r²SCAN run on antifluorite dimagnesium germanide (No. 225) finished: volume = 21.5 Å³ per atom
r²SCAN run on Ti4ON3 (No. 221) finished: volume = 9.5 Å³ per atom
r2SCAN+rVV10 run on Cs3As2Cl9 (No. 164) finished: volume = 29.5 Å³ per atom
r²SCAN run on Y2WO6 (P212121) finished: volume = 13.0 Å³ per atom [measured: volume = 12.98 Å³/atom (diffraction)]
r²SCAN run on KCa(CO3)F (potassium calcium fluorocarbonate) (No. 187) finished: volume = 14.2 Å³ per atom [measured: volume = 14.34 Å³/atom (295 K, diffraction)]
r²SCAN run on barium yttrium gold oxide (Ba2YAuO6) (No. 225) finished: volume = 14.8 Å³ per atom
r2SCAN+U run on cesium titanium fluoride (CsTiF4) (No. 129) finished: volume = 17.2 Å³ per atom [measured: volume = 16.91 Å³/atom (diffraction)]
r²SCAN run on Nb2BN (No. 63) finished: volume = 11.0 Å³ per atom